hybrid DFT (HSE06) gives the (11-20) surface of ordered Ga1.5Al0.5NP (R3m, No. 160) (d_slab = 7.0 Å) a valence band maximum below the vacuum level of 5.80 eV. revTPSS predicts that β-PtO2 (Pnnm) has a calculated largest spacing between adjacent energy levels near the Fermi level of 0.647 eV and a calculated occupied-unoccupied gap of 0.647 eV. In experiments on PtO2 (P-3m1), the band gap is 1.3 eV (film, optical). BEEF-vdW predicts that a (100) film of RuIn3 (about 7 Å thick) has a mean density of states in a window of roughly ±0.2 eV centred on E_F of 0.530 states/eV per atom. r2SCAN+D3(BJ) gives the (110) surface of Fr2TlAlF6 (Fm-3m, No. 225) (d_slab = 9.6 Å) a conduction band minimum below the vacuum level of 2.04 eV. AM05 gives a neutral missing K atom (VK) in KAgO2 (Pmmm, No. 47) (32-atom supercell, referenced to the pure elements) (remark: doubtful: it includes the strain energy of another functional's geometry) a defect formation enthalpy ΔH_f of 3.01 eV. DFT (r2SCAN) predicts that the (10-11) surface of Ir2CuAl4 (R-3m, No. 166) (d_slab = 10.8 Å) has a mean density of states in a window of roughly ±0.2 eV centred on E_F of 0.358 states/eV per atom. r2SCAN-L gives a S dopant on a Sb site (SSb) (6-fold site) in super-Cmcm InSb (1/12 substitution) (remark: doubtful: it includes the strain energy of another functional's geometry) a substitution energy E_sub of -0.95 eV. PET-OMat-S (machine-learned potential) predicts that the (110) surface of Ti2CrZn (P4/mmm, No. 123) (d_slab = 8.7 Å) has a surface formation energy of 2.00 J m-2. BEEF-vdW gives Fe substituting for Pd in Pd2In3 (P-3m1) (1 in 12) an electron spin polarization in an energy window around E_F of -11.94 %, a total spin magnetic moment of the cell of 2.009 μB and a maximum site-projected spin moment of 2.116 μB. DFT (LDA) predicts that the (11-20) surface of PbTe (P63/mmc, No. 194) (d_slab = 9.0 Å) has a valence band maximum below the vacuum level of 4.61 eV. Experimentally, PbTe (Fm-3m) has an ionisation energy of 5 eV (photoemission threshold). hybrid DFT (HSE06) gives a Ge dopant on a S site (GeS) (site 3 of 3) in hexagonal Ga2S3 (P61, No. 169) (1/18 substitution) a calculated largest spacing between adjacent energy levels near the Fermi level of 1.855 eV and a calculated occupied-unoccupied gap of 1.855 eV. Experiment gives undoped Ga2S3 (monoclinic, Cc) a band gap of 3.05 eV (single crystal, 300 K, thermoreflectance). hybrid DFT (HSE06) gives chalcopyrite CuInSe2 an atomic volume of 24.9 Å³/atom. Experiment gives it a volume of 24.30 Å³/atom (293 K, diffraction). hybrid DFT (HSE06) predicts that As substituting for Ge in BaIrGe (P4/nmm) (1 in 16) has a mean density of states in a window of roughly ±0.4 eV centred on E_F of 0.459 states/eV per atom. DFT (r2SCAN) gives a F dopant on a C site (FC) (site 3 of 3) in Ta4Cr3C7 (R3, No. 146) (7.14% F doping) a mean density of states in a window of roughly ±0.4 eV centred on E_F of 0.254 states/eV per atom, an electron spin polarization in an energy window around E_F of -1.10 %, a total spin magnetic moment of the cell of 13.24 μB and a maximum site-projected spin moment of 2.292 μB. DFT (r2SCAN) gives a Ca dopant on a Ta site (CaTa) in Ba4Ta2O9 (P63/m, No. 176) (1/4 substitution) a lattice parameter a of 6.071 angstrom, a c-axis lattice parameter of 17.23 angstrom, a mean distance between the dopant and its 3 nearest neighbours of 2.284 angstrom and a relative variation of the volume per atom of 3.380 %. r2SCAN+rVV10 predicts that the (110) surface of TiNbMnRu (P4mm, No. 99) (d_slab = 15.0 Å) has a mean density of states in a window of roughly ±0.2 eV centred on E_F of 0.501 states/eV per atom.